Simulation summary

La2NiSi [Amm2] was studied in isotropic Eliashberg theory in r2SCAN, where its isotropic Eliashberg Tc (r2SCAN) equals 9.0 K.
C49 hafnium disilicide [No. 63] was studied in isotropic Eliashberg theory in r2SCAN, where its isotropic Eliashberg Tc (r2SCAN) equals 0.0 K.
Within isotropic Eliashberg theory in r2SCAN, Pt₃Ga₇ intermetallic [No. 229] is found to have an isotropic Eliashberg Tc (r2SCAN) of 0.0 K.
Within isotropic Eliashberg theory in r2SCAN, the neodymium copper germanide NdCu₂Ge₂ [No. 139] is found to have an isotropic Eliashberg Tc (r2SCAN) of 0.0 K.
the titanium zinc germanide Ti₂ZnGe₃ [No. 38] was studied in isotropic Eliashberg theory in r2SCAN, where its isotropic Eliashberg Tc (r2SCAN) equals 0.4 K.
Ca₃Sn₅ intermetallic [No. 63] was studied in isotropic Eliashberg theory in r2SCAN, where its isotropic Eliashberg Tc (r2SCAN) equals 0.9 K.
the holmium sulfide Ho₅S₄ [No. 166] was studied in isotropic Eliashberg theory in r2SCAN, where its isotropic Eliashberg Tc (r2SCAN) equals 1.9 K.
Within isotropic Eliashberg theory in r2SCAN, the tantalum tin carbide Ta₄SnC₂ [No. 63] is found to have an isotropic Eliashberg Tc (r2SCAN) of 3.1 K.
Nb₂AlC MAX phase was studied in isotropic Eliashberg theory in r2SCAN, where its isotropic Eliashberg Tc (r2SCAN) equals 0.1 K. In experiments on it, the superconducting temperature is 0.44 K (roughly).
the zirconium tantalum silicide ZrTaSi [No. 62] was studied in isotropic Eliashberg theory in r2SCAN, where its isotropic Eliashberg Tc (r2SCAN) equals 0.0 K.
Within isotropic Eliashberg theory in r2SCAN, Th₃C₂O [No. 71] is found to have an isotropic Eliashberg Tc (r2SCAN) of 3.7 K.
the scandium magnesium oxide Sc₂MgO [No. 166] was studied in isotropic Eliashberg theory in r2SCAN, where its isotropic Eliashberg Tc (r2SCAN) equals 0.6 K.
Within isotropic Eliashberg theory in r2SCAN, RhPd₃Bi₈ intermetallic [No. 10] is found to have an isotropic Eliashberg Tc (r2SCAN) of 0.2 K.
AuCu3-type YIn3 [Pm-3m] was studied in isotropic Eliashberg theory in r2SCAN, where its isotropic Eliashberg Tc (r2SCAN) equals 1.0 K. When YIn3 (Pm-3m) is measured, the superconducting temperature is 0.825 K (by heat capacity, on a single crystal).
Within isotropic Eliashberg theory in r2SCAN, the hafnium germanide Hf₂Ge [No. 140] is found to have an isotropic Eliashberg Tc (r2SCAN) of 0.0 K.
Within isotropic Eliashberg theory in r2SCAN, SrCaCd₄ intermetallic [No. 191] is found to have an isotropic Eliashberg Tc (r2SCAN) of 0.3 K.
Within isotropic Eliashberg theory in r2SCAN, the lithium osmium germanide LiOsGe₄ [No. 140] is found to have an isotropic Eliashberg Tc (r2SCAN) of 4.4 K.
the copper zinc germanide Cu₆Zn₂Ge [No. 2] was studied in isotropic Eliashberg theory in r2SCAN, where its isotropic Eliashberg Tc (r2SCAN) equals 0.0 K.
LiPd₃In₄ intermetallic [No. 229] was studied in isotropic Eliashberg theory in r2SCAN, where its isotropic Eliashberg Tc (r2SCAN) equals 0.8 K.
Within isotropic Eliashberg theory in r2SCAN, the tin arsenide Sn₄As₃ [No. 166] is found to have an isotropic Eliashberg Tc (r2SCAN) of 0.7 K. In experiments on it, the superconducting temperature is 1.2 K (laitakarite type).
Within isotropic Eliashberg theory in r2SCAN, EuGe2-type calcium disilicide is found to have an isotropic Eliashberg Tc (r2SCAN) of 0.0 K. In experiments on CaSi2 (α-ThSi2 type, I41/amd), the superconducting temperature is 1.58 K.
La4Ge2I3 [P-3m1] was studied in isotropic Eliashberg theory in r2SCAN, where its isotropic Eliashberg Tc (r2SCAN) equals 0.0 K.
Within isotropic Eliashberg theory in r2SCAN, the hafnium zirconium oxide Hf₂ZrO [No. 9] is found to have an isotropic Eliashberg Tc (r2SCAN) of 0.0 K.
Within isotropic Eliashberg theory in r2SCAN, zirconium diarsenide [No. 62] is found to have an isotropic Eliashberg Tc (r2SCAN) of 0.0 K.
MnP-type PdSi [Pnma] was studied in isotropic Eliashberg theory in r2SCAN, where its isotropic Eliashberg Tc (r2SCAN) equals 0.1 K. Experiment gives it a superconducting temperature of 0.93 K (B31).
Within isotropic Eliashberg theory in r2SCAN, the zirconium niobium boride ZrNbB₃ [No. 63] is found to have an isotropic Eliashberg Tc (r2SCAN) of 0.0 K.
AuCu3-type YSn3 [Pm-3m] was studied in isotropic Eliashberg theory in r2SCAN, where its isotropic Eliashberg Tc (r2SCAN) equals 7.5 K.
Within isotropic Eliashberg theory in r2SCAN, the neodymium rhodium germanide NdRhGe₃ [No. 107] is found to have an isotropic Eliashberg Tc (r2SCAN) of 0.4 K.
Within isotropic Eliashberg theory in r2SCAN, diniobium nitride [No. 164] is found to have an isotropic Eliashberg Tc (r2SCAN) of 3.1 K. Measurements on Nb2N (hexagonal, P63/mmc) find a superconducting temperature of 8.6 K.
Within isotropic Eliashberg theory in r2SCAN, TaSiAs [No. 129] is found to have an isotropic Eliashberg Tc (r2SCAN) of 0.0 K.
TbNiGa intermetallic [No. 62] was studied in isotropic Eliashberg theory in r2SCAN, where its isotropic Eliashberg Tc (r2SCAN) equals 1.4 K.
Within isotropic Eliashberg theory in r2SCAN, rock-salt lanthanum monoxide [No. 225] is found to have an isotropic Eliashberg Tc (r2SCAN) of 12.1 K.